DFT results

Compound  Symmetry  Method  Atomic volume [Å³ per atom]  lab value
PtCuAl4  I422  PET-OMat-S (machine-learned potential)  15.8  -
ZnCd4HgS6  Pm  GGA-PBEsol  23.9  -
orthorhombic KNaTe  Pnma  MACE-MPA-0 (machine-learned potential)  34.3  volume = 33.78 Å³/atom (diffraction)
rhombohedral Bi5SbNi6  R32  SevenNet-l3i5 (machine-learned potential)  19.4  -
Ga3FeO6  R3  GGA-PBEsol  9.8  -
tetragonal CoNiCu  I4mm  GGA-PBEsol  10.7  -
wurtzite cadmium selenide  P63mc  r²SCAN  28.9  volume = 28.05 Å³/atom (diffraction)
SiO2  P6222  GGA-PBEsol  14.0  volume = 13.23 Å³/atom (diffraction)
GeHfN2O  Cm  GGA-PBEsol  15.5  -
tetragonal ZnAlGaSe4  I-4  GGA-PBEsol  23.6  -
orthorhombic CsLaSi4  C2221  PET-OMat-S (machine-learned potential)  24.7  -
rhombohedral ordered Sn0.5Ge0.5Se0.5Te0.5  R3m  MACE-MPA-0 (machine-learned potential)  28.6  -
orthorhombic ordered Hf0.5Zr0.25Ti0.25O2  Cmm2  GGA-PBE  12.3  -
rhombohedral EuSrAsI  R3m  PET-OMat-S (machine-learned potential)  35.2  -
chalcopyrite BeSnP2  -  GGA-PBEsol  19.5  -
CaAl2Si2-type BaCd2As2  P-3m1  r2SCAN+D3(BJ)-ATM  27.3  -
trigonal Ga3ScAl2N6  P31m  GGA-PBE  11.8  -
L11 NiCu  -  EAM (force field)  11.4  -
orthorhombic ordered Al0.5Ga0.5P0.75As0.25  Amm2  LDA  20.6  -
monoclinic aluminum tantalate (AlTaO4)  C2/m  GGA-PBE  12.1  volume = 11.73 Å³/atom (diffraction)
monoclinic Sn3SiGe2C6  Cm  MACE-MPA-0+D3(BJ) (machine-learned potential)  13.7  -
tetragonal ordered KTa0.5Nb0.5O3  I4mm  GGA-PBEsol  12.7  -
SnGeSi4  Cm  PET-OMAD-S (machine-learned potential)  22.5  -
ScGaN2  R-3m  GGA-PBE  10.6  -